Task: estimate the HSE12s+SOC result for the (010) surface plane of Ba3Cu2O5 [Immm, No. 71] (film thickness 6.1 Å).
Answer: computed energy gap 1.1 eV

Task: estimate the DFT-HSE06 result for NaCuCd4In2S8 [Amm2, No. 38].
Answer: computed energy gap 1.7 eV

Q: What does DFT-HSE06 give for the (100) surface of CdHg2Zn2Te5 [C2] (15.0 Å film)?
A: The computed energy gap is 1.7 eV.

Q: What does HSE12s give for the (001) surface plane of SrMg4Ag2 [P42/mnm, No. 136] (film thickness 4.6 Å)?
A: The computed energy gap is 0.0 eV.

Task: estimate the DFT-r2SCAN result for the (110) surface of Sc5Rh4Sn [P4/mmm] (6.7 Å film).
Answer: computed energy gap 0.0 eV

Task: estimate the DFT (LDA) result for the (001) surface of LaAlGe2 [Cmcm] (9.4 Å film).
Answer: computed energy gap 0.0 eV

Q: What does DFT-HSE06 give for the (100) surface plane of CaRuAsF [P4/nmm, No. 129] (film thickness 6.0 Å)?
A: The computed energy gap is 0.0 eV.

Task: estimate the DFT-HSE06 result for the (110) surface plane of Ag4Cu [P4/mmm, No. 123] (film thickness 8.0 Å).
Answer: computed energy gap 0.0 eV

Task: estimate the GW (G0W0 from r2SCAN) result for the (001) surface of CdZrF6 [Fm-3m] (8.4 Å film).
Answer: computed energy gap 10.2 eV

Experimentally, PdSeO3 (P21/m) has an optical gap of 2.71 eV (nanostructure, 2 layers, UV-vis absorption).
Task: estimate the DFT-HSE06 result for palladium(II) selenite [C2/m, No. 12].
Answer: computed energy gap 2.5 eV

Q: What does DFT-PBEsol give for the (010) surface plane of Y3CoTe [P21/m, No. 11] (film thickness 5.8 Å)?
A: The computed energy gap is 0.0 eV.

Task: estimate the DFT-PBEsol result for the (11-20) surface of NaAcTe2 [R-3m] (4.7 Å film).
Answer: computed energy gap 2.3 eV